Simulation summary

Crystal	Symmetry	Case	measured	Functional	Remark	Result
ordered Hf<sub>0.25</sub>Zr<sub>0.75</sub>N	#221	O-on-N substitution (O<sub>N</sub>) (next to 6 Zr), substitution level 1/16	-	DFT (PBEsol)	-	lattice constant a 4.540 Å; mean distance from the doped site to its 6 nearest neighbours 2.352 Å; change in volume per atom 0.114 %
alpha-quartz germania	-	-	formation enthalpy -550 kJ/mol (298 K, thermochemical tables)	DFT (PBEsol)	-	formation energy -1.70 eV/atom
BaPd2SbBi	Pmm2	-	-	DFT (PBE)	-	formation energy -0.72 eV/atom
AlGa<sub>2</sub>As<sub>3</sub>	#8	-	-	DFT (PBEsol)	doubtful: it relaxed to a cell whose proportions differ from the given one's by over 8%	computed widest gap near the Fermi level 0.913 eV; computed gap between filled and empty levels 0.913 eV
In<sub>9</sub>AlGa<sub>2</sub>Te<sub>3</sub>Se<sub>9</sub>	#157	-	-	PBE+D3(BJ)	-	density 5.446 g/cm³; mean distance to the nearest neighbour 2.636 Å; lattice constant a 6.975 Å; lattice constant c 16.60 Å; mean distance from Ga to its 4 nearest neighbours 2.587 Å; mean distance from Al to its 4 nearest neighbours 2.539 Å
WMo5	P2/m	-	-	DFT (PBEsol)	-	density of states within about 0.4 eV of the Fermi level 0.610 states/eV per atom
zinc-blende Si<sub>0.5</sub>Ge<sub>0.5</sub>	#216	(110) surface, H-terminated 3.9 Å slab	-	r2SCAN+rVV10	-	ionization energy 5.16 eV
cubic gallium antimonide	-	As-on-Sb substitution (As<sub>Sb</sub>), substitution level 1/16	undoped GaSb (cubic, F-43m): band gap 0.7 eV (300 K)	hybrid DFT (HSE06)	-	computed widest gap near the Fermi level 0.810 eV; computed gap between filled and empty levels 0.810 eV
YHg	#221	(110) surface, 15.6 Å slab	-	DFT (PBEsol)	-	work function 3.60 eV
YGaAlN3	P21	-	-	DFT (PBEsol)	-	bulk modulus 166 GPa
SrCa<sub>5</sub>	#12	Hf-on-Sr substitution (Hf<sub>Sr</sub>), substitution level 1/6	-	DFT (PBE)	-	density of states within about 0.4 eV of the Fermi level 1.291 states/eV per atom
lanthanum tantalate	#15	-	-	DFT (r2SCAN)	-	computed widest gap near the Fermi level 4.531 eV; computed gap between filled and empty levels 4.531 eV
AgPAsI	#25	(110) surface, 11.0 Å slab	-	DFT (r2SCAN)	doubtful: the cells may differ in a second way, such as a distortion that only some of them made, so their differences needn't come from the stated change	electron affinity 4.89 eV
ordered Al<sub>0.5</sub>In<sub>1.5</sub>O<sub>3</sub>	#8	-	-	DFT (PBE)	-	mean distance from In to its 4 nearest neighbours 2.112 Å; mean distance from Al to its 4 nearest neighbours 1.960 Å
BiSc<sub>2</sub>N<sub>3</sub>	#71	(010) surface, 7.2 Å slab	-	SevenNet-l3i5 (machine-learned potential)	-	surface energy 0.55 J/m2
Ge2 Mn6 Si4 Y1	P6/mmm	-	-	PW91	-	density of states within about 0.4 eV of the Fermi level 0.577 states/eV per atom; spin polarisation near the Fermi level 10.00 %; largest spin moment on one atom 1.957 μB